Computed values

CuCdGaS3 (C2221) by DD-r²SCANH with spin-orbit coupling => calculated E<sub>g</sub> 2.0 eV
Y<sub>2</sub>BaF<sub>8</sub> (C2/m) by an optimally tuned hybrid with spin-orbit coupling => calculated E<sub>g</sub> 12.3 eV
B2AsP (I-42d) by r²SCAN+rVV10 => calculated E<sub>g</sub> 1.3 eV
bcc Cu by DFT-r2SCAN => calculated E<sub>g</sub> 0.0 eV; vs experiment: Cu (Fm-3m): band gap 0 eV (a metal, no gap)
PrNi2Ge2 (#139) by DFT-r2SCAN (remark: 4f levels left out) => calculated E<sub>g</sub> 0.0 eV
InAu<sub>2</sub>Sc (Fm-3m) by DFT-r2SCAN => calculated E<sub>g</sub> 0.0 eV
IrTiGe (Pnma) by DFT-r2SCAN => calculated E<sub>g</sub> 0.0 eV; vs experiment: band gap 0 eV (a metal, no gap)
tetragonal Mo<sub>3</sub>Gd<sub>2</sub>O<sub>12</sub> by DFT-r2SCAN => calculated E<sub>g</sub> 4.0 eV
zircon-type ScVO4 (I41/amd) by DD-RSH-CAM => calculated E<sub>g</sub> 5.5 eV; vs experiment: optical gap 3.49 eV (77 K, lowest band of the luminescence excitation spectrum)
chalcopyrite Ga<sub>0.5</sub>Al<sub>0.5</sub>As by r²SCAN+rVV10 => calculated E<sub>g</sub> 1.7 eV
ZnH<sub>4</sub>C<sub>4</sub>O<sub>4</sub> (C2/c) by DD-RSH-CAM with spin-orbit coupling => calculated E<sub>g</sub> 9.6 eV
RbYSe<sub>2</sub>O<sub>6</sub> (Pnma) by DFT-HSE06 => calculated E<sub>g</sub> 5.6 eV
Mg2AsN3 (Cmc21) by an optimally tuned hybrid with spin-orbit coupling => calculated E<sub>g</sub> 4.8 eV
β-ZnC<sub>2</sub>O<sub>4</sub> by DD-RSH-CAM with spin-orbit coupling => calculated E<sub>g</sub> 7.6 eV